DFT results

PBEsol gives the CsCl-type TiRu(110) surface (t_film = 12.9 Å) a mean NN distance of 2.594 Å, an extent of the slab's atomic coordinates along the surface normal of 10.81 Å and a separation of the closest pair of atoms of 2.509 Å.
PBE predicts that the columbite titanium dioxide(001) surface (t_film = 4.9 Å) has an IP of 6.99 eV. Experiment gives TiO2 (P42/mnm) an ionisation energy of 7.57 eV (single crystal, (001) face, UPS work function plus XPS valence-band edge).
r2SCAN predicts that MoSi2-type Au₂Al [I4/mmm] (remark: doubtful: it includes the strain energy of another functional's geometry) has a formation energy per atom of -0.30 eV atom⁻¹. In experiments on Au2Al (γ), the formation enthalpy is -104.7 kJ/mol.
rev-vdW-DF2 gives a sheet of TaInPI [P3m1] (2 layers) an average DOS within approximately ±0.2 eV of the Fermi level of 0.571 states/eV per atom.
r2SCAN+rVV10 predicts that a neutral O interstitial defect in Zr₃PtS₈ [R3̄m] (24 atoms per supercell, pure elements as reference) (remark: doubtful: it includes the strain energy of another functional's geometry) has an energy of formation of 2.27 eV.
PBEsol gives a neutral vacancy on the Si sublattice (site 2 of 4) in GeSi₄C [P3m1] (simulation box of 24 atoms) an average DOS within approximately ±0.4 eV of the Fermi level of 0.215 states/eV per atom.
PBEsol gives Co₂Ge (dicobalt germanide) [Pnma] a cell parameter a of 4.960 Å, a b of 3.779 Å, a c-axis length of 7.149 Å, a calculated density of 9.443 g/cm^3, a mean NN distance of 2.348 Å and a separation of the closest pair of atoms of 2.331 Å. Measurements on it find a = 5.02, b = 3.82, c = 7.26 Å (orthorhombic Co2Si-type, XRD, on the paper's own axes). Measurements on Co2Ge (hexagonal, P63/mmc) find a density of 8.91 g/cm³ (theoretical).
PBE predicts that the tetragonal silicon disulfide(110) surface (t_film = 12.0 Å) has a mean NN distance of 2.105 Å, an extent of the slab's atomic coordinates along the surface normal of 11.85 Å and a separation of the closest pair of atoms of 1.953 Å.